formula & space group & functional & result & measured \\
\hline
NaCl-type InTe & - & PBEsol + SOC & ωp 6.8 eV; vF,rms 1.11 ×10⁶ m/s; sum of the spin-up and spin-down DOS at the Fermi energy 0.43 per eV per atom; EPC constant λ 0.64; λtr 0.74; phonon energy ħω where cumulative λtr(ω) reaches λtr/2 9.5 meV & electron–phonon coupling constant = 0.78 (polycrystal, by McMillan's formula, McMillan equation from Tc and calorimetric Debye temperature) \\
spinel CuRh2S4 & Fd-3m & r²SCAN & ωp 1.9 eV; vF,rms 0.18 ×10⁶ m/s; logarithmic average phonon frequency ω_log 16 meV; Allen–Dynes root-mean-square phonon frequency ω2 23 meV; electron-phonon coupling constant λ times mean square phonon energy 320 meV²; energy below which phonons contribute 50% of the EPC constant λ 15 meV & - \\
AuSn & Pnma & r²SCAN & ωp 7.8 eV; vF,rms 1.12 ×10⁶ m/s; sum of the spin-up and spin-down DOS at the Fermi energy 0.41 per eV per atom; EPC constant λ 0.77; λtr 0.78; phonon energy ħω where cumulative λtr(ω) reaches λtr/2 6.8 meV & - \\
Y5GaSe4 & I4/m & r²SCAN & ωp 3.8 eV; vF,rms 0.66 ×10⁶ m/s; logarithmic average phonon frequency ω_log 16 meV; Allen–Dynes root-mean-square phonon frequency ω2 18 meV; electron-phonon coupling constant λ times mean square phonon energy 91 meV²; energy below which phonons contribute 50% of the EPC constant λ 17 meV & - \\
NdIrGe & Pnma & r²SCAN & ωp 3.7 eV; vF,rms 0.44 ×10⁶ m/s; sum of the spin-up and spin-down DOS at the Fermi energy 0.55 per eV per atom; EPC constant λ 0.63; λtr 0.64; phonon energy ħω where cumulative λtr(ω) reaches λtr/2 10 meV & - \\
DyRuAsO & P4/nmm & r²SCAN & plasma frequency along the a axis 3.5 eV; ωp (E ∥ c) 0.41 eV & - \\
LiRh3 & Imm2 & r²SCAN & plasma frequency along the a axis 8.2 eV; Drude plasma frequency along b 5.0 eV; ωp (E ∥ c) 6.3 eV & - \\
VWMo & I4mm & r²SCAN & plasma frequency along the a axis 7.0 eV; ωp (E ∥ c) 6.6 eV & - \\
La2Rh2Au & Cmmm & r²SCAN & plasma frequency along the a axis 4.0 eV; Drude plasma frequency along b 4.0 eV; ωp (E ∥ c) 3.5 eV & - \\
Hf3Rh2In3 & P-62m & PBEsol + SOC & ωp 3.5 eV; vF,rms 0.46 ×10⁶ m/s; sum of the spin-up and spin-down DOS at the Fermi energy 0.44 per eV per atom; EPC constant λ 0.34; λtr 0.37; phonon energy ħω where cumulative λtr(ω) reaches λtr/2 12 meV & - \\
Pt6Si5 & P21/m & GGA-PBEsol & ωp 3.0 eV; vF,rms 0.65 ×10⁶ m/s; sum of the spin-up and spin-down DOS at the Fermi energy 0.13 per eV per atom; EPC constant λ 0.31; λtr 0.36; phonon energy ħω where cumulative λtr(ω) reaches λtr/2 8.1 meV & - \\
Pd2As & Cmc21 & r²SCAN & ωp 2.9 eV; vF,rms 0.43 ×10⁶ m/s; sum of the spin-up and spin-down DOS at the Fermi energy 0.28 per eV per atom; EPC constant λ 0.59; λtr 0.64; phonon energy ħω where cumulative λtr(ω) reaches λtr/2 5.7 meV & - \\
YRu2Ge2 & I4/mmm & r²SCAN & ωp 4.3 eV; vF,rms 0.56 ×10⁶ m/s; logarithmic average phonon frequency ω_log 16 meV; Allen–Dynes root-mean-square phonon frequency ω2 19 meV; electron-phonon coupling constant λ times mean square phonon energy 110 meV²; energy below which phonons contribute 50% of the EPC constant λ 14 meV & - \\
NiAs-type TiS & - & r²SCAN & plasma frequency along the a axis 3.4 eV; ωp (E ∥ c) 3.4 eV & - \\
CaNiRuB2 & I-4m2 & r²SCAN & ωp 2.0 eV; vF,rms 0.39 ×10⁶ m/s; sum of the spin-up and spin-down DOS at the Fermi energy 0.13 per eV per atom; EPC constant λ 0.17; λtr 0.18; phonon energy ħω where cumulative λtr(ω) reaches λtr/2 23 meV & - \\
famatinite-type Cu3SbSe4 & - & r²SCAN & ωp 1.8 eV; vF,rms 0.34 ×10⁶ m/s; sum of the spin-up and spin-down DOS at the Fermi energy 0.24 per eV per atom; EPC constant λ 0.21; λtr 0.22; phonon energy ħω where cumulative λtr(ω) reaches λtr/2 9.7 meV & - \\